DFT results

PBE+D3(BJ) run on AuCuSn2 in Imm2, (010) facet, film thickness 15.7 Å finished: computed band gap = 0.0 eV
PBE0@PBE run on β-Ga2Se3 in Cc, (010) surface, 5.8 Å film finished: computed band gap = 3.0 eV [experiment: bulk Ga2Se3 (β, Cc): band gap 2.04 eV (77 K, indirect, electroabsorption)]
HSE06 hybrid DFT run on CaMg2Bi2 in P-3m1, (11-20) facet, film thickness 9.6 Å finished: computed band gap = 1.1 eV
HSE06@PBE run on ferroelectric orthorhombic hafnium oxide, (100) facet, film thickness 13.2 Å finished: computed band gap = 5.9 eV [experiment: bulk HfO2 (phase not stated): band gap 5.5 eV (bulk)]
GW (G0W0@PBE) run on AlIn2BN4 in Cm finished: computed band gap = 1.2 eV
HSE06@PBE run on Sb4S3Te3 in Cm, sheet, 2 layers finished: computed band gap = 0.6 eV
DFT-LDA run on ZnSiSe3 in R3c, (11-20) surface, 9.7 Å film (remark: doubtful: the cells may differ in a second way, such as a distortion that only some of them made, so their differences needn't come from the stated change) finished: computed band gap = 1.6 eV
revPBE+D3(BJ) run on SnSSe in C2/m, freestanding sheet, 2-layer-thick film finished: computed band gap = 0.9 eV [experiment: SnSSe (alloy, P-3m1): band gap 1.59 eV (nanostructure, diffuse reflectance)]
HSE06@PBE run on theta-alumina, (100) facet, film thickness 17.4 Å finished: computed band gap = 6.0 eV [experiment: bulk Al2O3 (θ, C2/m): band gap 7.4 eV]
HSE06@PBE run on Ga2PAs in Pmn21, (100) surface, 7.9 Å film finished: computed band gap = 2.2 eV [experiment: bulk GaP0.5As0.5 (alloy, F-43m): band gap 2.05 eV]
r2SCAN+rVV10 run on ordered NiCl1.5Br0.5 in C2/m, freestanding sheet, 2-layer-thick film finished: computed band gap = 1.9 eV
PBE+D3(BJ) run on ScBi2SbTe6 in Cm, freestanding sheet, thickness 1 layer finished: computed band gap = 1.1 eV
r2SCAN+D3(BJ) run on PbSb2O6-type CaSb2O6 in P-31m finished: computed band gap = 3.6 eV [experiment: band gap 5.0 eV (powder, optical)]
r2SCAN+rVV10 run on BiSbTe3 in R3m finished: computed band gap = 0.5 eV
revTPSS run on NaO3Cl in P21/m, (001) surface, 6.2 Å film finished: computed band gap = 5.7 eV
PBE0@PBE run on alpha-cristobalite silica, (100) facet, film thickness 10.1 Å finished: computed band gap = 5.1 eV [experiment: bulk SiO2 (amorphous, fused silica): band gap 9.0 eV (298 K)]
HSE06 hybrid DFT run on PbSnSSe in R3m finished: computed band gap = 0.4 eV
HSE06@PBE run on ferroelectric LiTaO3 in R3c, (11-20) surface, 10.4 Å film finished: computed band gap = 5.3 eV [experiment: bulk LiTaO3 (R3c): band gap 4.7 eV]
DFT-LDA run on HfSn2S6 in C2/m, freestanding sheet, thickness 1 layer finished: computed band gap = 0.8 eV
PBE0@PBE run on wurtzite aluminum nitride in P63mc, (10-10) facet, film thickness 8.1 Å finished: computed band gap = 4.5 eV [experiment: bulk AlN (2H, P63mc): band gap 6.2 eV (direct)]
DFT-LDA run on InAl2N3 in P3m1 finished: computed band gap = 1.3 eV
DFT (PBEsol) run on ordered Ta0.75Nb0.25C in C2/m, (010) facet, film thickness 7.9 Å finished: computed band gap = 0.0 eV
PBEsol+D3 run on InAlO3 in P63/mmc, (10-10) surface, 8.5 Å film finished: computed band gap = 1.4 eV
BLYP run on RhF3 (rhodium trifluoride) in R-3c, (11-20) facet, film thickness 9.8 Å (remark: doubtful: the gap is so narrow that the bands may be crossed or inverted) finished: computed band gap = 0.1 eV